Within HSE03, Ru7Co (space group Fm-3m) is found to have a volume of 13 Å³/atom.

C9H8ClNO3 (space group P-1) (external pressure of 1.5 GPa) was studied in rVV10, where its volume equals 10 Å³/atom. Experiment gives C9H8ClNO3 (P-1) at ambient pressure a volume of 10.76 Å³/atom (120 K, diffraction).

Cu6V2S4TeSe3 (space group Cm) (+0.5% biaxial strain in the (001) plane) was studied in DFT (PBEsol), where its volume equals 20 Å³/atom.

AuBiTe (space group C2/c) (+2.4% biaxial strain parallel to (001)) was studied in PBEsol0, where its volume equals 29 Å³/atom.

Within PET-OMAD-S (machine-learned potential), AlGa4NSb4 (space group R3m) is found to have a volume of 25 Å³/atom.

Mn3FeCo4 (space group I4/mmm) was studied in DFT (PBEsol) (remark: doubtful), where its volume equals 10 Å³/atom.

Co3Ag4Cu (space group P2/m) (+0.5% biaxial strain parallel to (001)) was studied in DFT (PBEsol), where its volume equals 14 Å³/atom.

CSe (space group Pnma) was studied in PBEsol+D3(BJ) (remark: doubtful: it relaxed to a cell whose proportions differ from the given one's by over 8%), where its volume equals 20 Å³/atom.

Within DFT (PBEsol), PtZn7 (space group Fm-3m) (+1% biaxial strain parallel to (110)) (remark: doubtful: the k-mesh, or the interpolation on it, may be too coarse) is found to have a volume of 14 Å³/atom.

Within optB88-vdW, ZnBi2Se4 (space group R3m) is found to have a volume of 31 Å³/atom.

Pb3Cd2Se5 (space group R-3m) (under uniaxial strain of +2% in the [11-20] direction) was studied in hybrid DFT (HSE06), where its volume equals 27 Å³/atom.

Within GFN1-xTB (tight binding), Ga4AlP3As2 (space group Imm2) is found to have a volume of 23 Å³/atom.

V4Mo3 (space group I4/mmm) was studied in DFT (r2SCAN), where its volume equals 14 Å³/atom.

Na5CuN2 (space group I4/mmm) (under uniaxial strain of -0.5% in the [001] direction) was studied in MACE-MPA-0 (machine-learned potential), where its volume equals 23 Å³/atom.

Within DFT (PBEsol), ordered Sn0.75Ge0.25Te (space group Cmmm) is found to have a volume of 30 Å³/atom.

Within DFT (r2SCAN), CaPt3Si2 (space group P6/mmm) is found to have a volume of 17 Å³/atom.

alpha-Ti3C2Si (+3% biaxial strain parallel to (10-10)) was studied in DFT (r2SCAN), where its volume equals 13 Å³/atom. In the lab, unstrained Ti3C2Si (P63/mmc) shows a volume of 12.06 Å³/atom (diffraction).

Within SCAN+rVV10, ScNbO4 (space group C2/c) is found to have a volume of 11 Å³/atom.

Mg3HgZn4Se8 (space group P3m1) (-1% biaxial strain parallel to (0001)) was studied in hybrid DFT (HSE06), where its volume equals 25 Å³/atom.

Ba5Mg (space group Cmmm) was studied in DFT (PBEsol), where its volume equals 51 Å³/atom.

Within MACE-MPA-0 (machine-learned potential), Ta4RhSi (space group I422) is found to have a volume of 17 Å³/atom.

CI3F (space group Pnma) was studied in rVV10, where its volume equals 31 Å³/atom.

LaSc6InN8 (space group C2/m) was studied in DFT (PBEsol), where its volume equals 12 Å³/atom.

Mg2Ti2Ir2InAl (space group P-4m2) (-1% biaxial strain parallel to (001)) was studied in DFT (r2SCAN), where its volume equals 16 Å³/atom.